Calculated properties

Compound	Symmetry	Case	Theory	Remark	Result	measured
TbAl2Ge2	P-3m1	-	vdW-DF-cx	4f moments left out	net magnetic moment 0.00 μB/atom	-
Mg2CdSe3	Cmc21	-	r²SCAN	-	electronic permittivity by r2SCAN 4.80	-
calcite-type VBO3	R-3c	-	HSE06, on the structure from r2SCAN+U, of the electrons alone, at long wavelengths	-	birefringence 0.087; refractive index 2.011	-
Sc2GaV2O8	C2/m	-	r²SCAN	-	theoretical least direct gap 0.61 eV	-
La3Ge2Cl	C2/m	temperature: 300	r²SCAN	without scattering by electrons; metallic, and in good metals electrons carry most of the heat; the lattice part leaves out scattering by electrons, so may be too high	lattice thermal conductivity in its best direction at 300 K by the Boltzmann equation in r2SCAN 4.42 W/(m K); mean lattice thermal conductivity with one isotope of each element at 300 K by the Boltzmann equation in r2SCAN 3.92 W/(m K); lattice thermal conductivity along a at 300 K by the Boltzmann equation in r2SCAN 4.40 W/(m K); lattice thermal conductivity along b at 300 K by the Boltzmann equation in r2SCAN 4.05 W/(m K); lattice thermal conductivity along c at 300 K by the Boltzmann equation in r2SCAN 3.42 W/(m K)	-
ordered CdTe0.2S0.8	I-4m2	-	r²SCAN	-	lattice thermal conductivity in its best direction at 300 K by the Boltzmann equation in r2SCAN 5.06 W/(m K); mean lattice thermal conductivity with one isotope of each element at 300 K by the Boltzmann equation in r2SCAN 4.50 W/(m K); share of the heat-carrying phonons' scattering that is by four-phonon collisions at 300 K by the Boltzmann equation in r2SCAN 26.8 %; free path beyond which half of the heat is carried at 300 K by the Boltzmann equation in r2SCAN 50.2 nm; lattice thermal conductivity along a at 300 K by the Boltzmann equation in r2SCAN 5.06 W/(m K); lattice thermal conductivity along b at 300 K by the Boltzmann equation in r2SCAN 5.06 W/(m K)	-
BaYCuTe3	Cmcm	(130) slab	r2SCAN+rVV10	-	ionization energy 4.25 eV	-
MgSb2Te4	R-3m	-	r2SCAN+rVV10	-	shear modulus 17 GPa; Young's modulus 44 GPa	-
rosiaite-type CaSb2O6	-	-	r2SCANh	-	volume 13.3 Å³/atom	volume 13.27 Å³/atom (294 K, diffraction)
Na2Mg3F8	C2/m	-	HSE06	-	theoretical band gap 9.09 eV	-
Sc2ZrTe4	C2/m	-	phonons alone in PBEsol, at 300 K	-	mean free path of electrons at 300 K 8.5 nm	-
Cd3SeS2	Fdd2	-	AMSET without the carriers' screening of phonons (r2SCAN's bands fitted to HSE06's, with spin-orbit coupling)	-	share of polar phonons in the pure crystal's scattering of electrons at 600 K 95 %; ratio of the best axis's peak power factor with electrons at 600 K by AMSET to the worst axis's at that doping 1.0; peak power factor with electrons at 600 K by AMSET along the best axis 3.6 μW/(cm K²); conductivity with 10¹⁹ electrons per cm³ at 600 K by AMSET 127 S/cm; mobility with 10¹⁹ electrons per cm³ at 600 K by AMSET 79 cm²/(V s)	-